Calculated properties

With PBE, we obtain for the (100) surface of GeSi3 (space group C2) (6.7 Å film, hydrogen-capped) a distance between the film's outermost nuclei other than H of 4.653 Å and a shortest distance between two atoms other than H of 2.312 Å.
With HSE06@PBE, we obtain for the point defect V(Te)^0 (site 3 of 4) in a sheet of BiSbSeTe2 (20-site supercell) (remark: doubtful) an ionization potential of 4.99 eV.
With r2SCAN+rVV10, we obtain for the (110) surface of rock-salt CsCl (space group Fm-3m) (9.8 Å film) (remark: doubtful: it includes the strain energy of another functional's geometry) a surface energy of 0.27 J/m2.
Calculations on FeCoNi2 (space group Pmmm) with PBEsol yield a formation energy of -0.03 eV/atom.
With PBEsol, we obtain for the (11-20) surface of GaAlN2 (space group P3m1) (7.9 Å film) a theoretical smallest direct gap of 2.150 eV.
With rSCAN, we obtain for the point defect S(Se)^0 (site 1 of 2) in Zn3SSe2 (space group P63mc) (36-site supercell) a theoretical widest gap near the Fermi level of 1.822 eV and a theoretical gap between filled and empty levels of 1.822 eV.
Calculations on the point defect F(O) (site 1 of 6) in ordered Hf0.25Zr0.75O2 (space group Pmm2) (12.5% F substitution) with r2SCAN yield a net spin moment of the cell of 1 μB and a largest spin moment on one atom of 0.145 μB.
Calculations on the (100) surface of Ga2Al3P2As3 (space group Imm2) (8.0 Å film) with HSE06+D3(BJ) yield an electron affinity of 3.92 eV.
With SevenNet-l3i5 (machine-learned potential), we obtain for a neutral O interstitial in Sn3Si4 (space group Cm) (42-atom cell, Si-rich) a formation energy of -3.06 eV.
Calculations on the point defect Zn(Sn) (12-fold site) in La3Co4Sn13 (space group Pm-3n) (1 out of 26) with r2SCAN yield a substitution energy of 0.10 eV.
With PBEsol, we obtain for a neutral S vacancy (next to 1 Hf and 2 Ti) in a sheet of Hf2ZrTiS8 (36-atom cell) a work function of 5.24 eV.
Calculations on Fe3NiB4 (space group Imm2) with LDA yield a magnetic moment of 0.44 μB/atom.
Calculations on a (10-10)-oriented film of HfSi (roughly 13 Å in thickness, outermost Si sites occupied by C) with PBE yield a mean distance to the nearest neighbour of 2.585 Å, a height between the outermost atoms of 10.37 Å and a distance from a replaced site to the nearest atom of the rest of the film of 2.390 Å.
With LDA, we obtain for the point defect Al(Mg)^0 in MgAl2 (space group P-3m1) (27-atom cell, Al-rich growth conditions) a formation energy of -0.03 eV.
With HSE06, we obtain for the (11-20) face of Pb3S2Se (space group P-3m1) (t_film = 4.2 Å) an ionization potential of 5.24 eV.
With PBE, we obtain for the point defect V(N)^0 (site 1 of 2) in β-Si3N4 (space group P63/m) (28-atom cell, Si-rich growth conditions) a formation energy of 3.39 eV.
Calculations on the (11-20) face of ordered Cd0.5Zn0.5Te (space group P3m1) (t_film = 4.5 Å) with PBE yield a surface energy of 0.14 J/m2.
Calculations on the (100) surface of Ga3AsSb2 (space group I-4m2) (8.4 Å film) with LDA yield a surface energy of 0.67 J/m2.
With PET-OMat-S (machine-learned potential), we obtain for the (11-20) face of TiSiC2 (space group P3m1) (t_film = 4.8 Å) a surface energy of 1.99 J/m2.
With WC, we obtain for CdMgZn2Se4 (space group P-42m) an electron effective mass of 0.11 m_e.
With GLLB-SC, we obtain for a sheet of Ga2TeSe (space group P63mc) (1 layer) a hole mass (harmonic mean over directions) of 0.206 m_e.
Calculations on the point defect V(Al)^0 (next to 6 Al, 2 Ni and 5 Pt) in Pt3NiAl4 (space group R3) (-0.5% biaxial strain in the (0001) plane (cubic {111}), 32-atom supercell) with PBEsol (remark: doubtful) yield a density of states within about 0.4 eV of the Fermi level of 0.371 states/eV per atom.
With PBE, we obtain for a 2D slab of ordered In0.5Ga0.5Se (remark: doubtful) an ionization potential of 5.97 eV.
With PET-OMat-S (machine-learned potential), we obtain for Zr2VZn3 (space group R-3m) a transverse speed of sound in a polycrystal of 2.346 km/s and an elastic Debye temperature of 304.4 K.
With PBE, we obtain for BaScAlB2O7 (space group R3) (remark: doubtful) a hole mass (harmonic mean over directions) of 8.062 m_e.
With r2SCAN+rVV10, we obtain for HfZrSn2S4Se4 (space group C2/m) a theoretical band gap of 0.00 eV.
Calculations on a 2D slab of SnCuO2 (space group P4mm) (2 monolayers) with PBE+D3(BJ) yield a mean distance to the nearest neighbour of 2.027 Å, a height between the outermost atoms of 5.864 Å and a mean spacing of the layers of 4.318 Å.
Calculations on the point defect Hf(Ti) (site 2 of 3) in Ti4Nb3Al9 (space group P4/mmm) (1 out of 8) with PBEsol yield a density of states within about 0.4 eV of the Fermi level of 0.630 states/eV per atom.
Calculations on the (010) face of PtPdSi2 (space group Pmc21) (t_film = 18.0 Å) with PBEsol yield a mean distance to the nearest neighbour of 2.405 Å, a distance between the film's outermost nuclei of 16.75 Å and a shortest distance between two atoms of 2.362 Å.
With r2SCAN, we obtain for the (11-20) surface of GaAl2PAs2 (space group P3m1) (7.9 Å film) (remark: doubtful: it includes the strain energy of another functional's geometry) a surface energy of 0.85 J/m2.
With r2SCAN, we obtain for the (001) face of fcc Li (t_film = 4.3 Å) a work function of 3.33 eV. Experiment gives Li (Im-3m) a work function of 2.9 eV.
With PBE, we obtain for PtNi (space group C2/m) a density of states within about 0.4 eV of the Fermi level of 1.458 states/eV per atom, a spin polarisation near the Fermi level of -41.69 %, a largest spin moment on one atom of 0.713 μB, a Drude plasma energy (mean over directions) of 6.891 eV and a resistivity times mean free path, ρλ (mean over directions) of 4.997 10⁻¹⁶ Ω m². When Ni0.5Pt0.5 (alloy, Fm-3m) is measured, the ordered moment is 0.28 μB (for Ni, magnetic diffuse neutron scattering).